First-principles data

At the GGA-PBE level, orthorhombic zinc silicon nitride [Pna2_1, #33] ([100] axis strained uniaxially by +1.5%) shows a m_h* (harmonic average over directions) of 1.149 m0.

According to DFT-LDA, Li2BiNbSe6 [P4/m, #83] (under 0.5 GPa) has a DOS within ~0.2 eV of E_F of 0.359 states/eV per atom.

At the GGA-PBEsol level, ordered W0.5Mo0.5S3 [P4mm, #99] (remark: doubtful: it relaxed to a cell whose proportions differ from the given one's by over 8%) shows a DOS within ~0.2 eV of E_F of 0.260 states/eV per atom.

According to PET-MAD-S 1.6 (machine-learned potential), Ga3NPAs [P3m1] has an atomic volume of 18.0 Å³/atom.

At the PBE0@PBE level, ordered Mg0.25Zn0.75O [Amm2, #38] shows a computed bandgap of 3.86 eV. Experimentally, Mg0.25Zn0.75O (alloy, P63mc) has a band gap of 3.83 eV (film, optical absorption).

At the PET-OMAD-S+D3(BJ) (machine-learned potential) level, HfZrSe4 [P-3m1] (+3.6% shear strain between [1-100] and [11-20]) shows a lowest q = 0 optical phonon frequency ν_opt (minus sign if imaginary) of 33.99 cm⁻¹.

At the GGA-PBEsol level, PtCu5 [C2/m, #12] ([001] axis strained uniaxially by +1%) shows an atomic volume of 12.1 Å³/atom.

At the PBE+U level, Cs2Mn6O13 [C2/m, #12] shows a highest spin moment of any atom of 3.520 μB.

At the GGA-PBEsol level, Ta7NbC2N2 [Pm] (-2.4% biaxial strain in the (010) plane) shows a DOS within ~0.4 eV of E_F of 0.349 states/eV per atom, a ΔE vs. the undeformed cell of 27.49 meV atom⁻¹ and a mean biaxial stress (tension positive) of -14.16 GPa.

According to EAM (force field), TiCu [P4/mmm, #123] has an energy per atom referenced to the C2/m structure of -148.3 meV atom⁻¹.

According to GFN1-xTB (tight binding), 2H-Si0.5Ge0.5 ([11-20] axis strained uniaxially by -1.5%) has a computed minimum vertical band gap of 1.085 eV.

At the GGA-PBE level, ZrSSe [P3m1, #156] shows a computed bandgap of 0.42 eV. When ZrSSe (alloy, P-3m1) is measured, the band gap is 1.32 eV (optical absorption).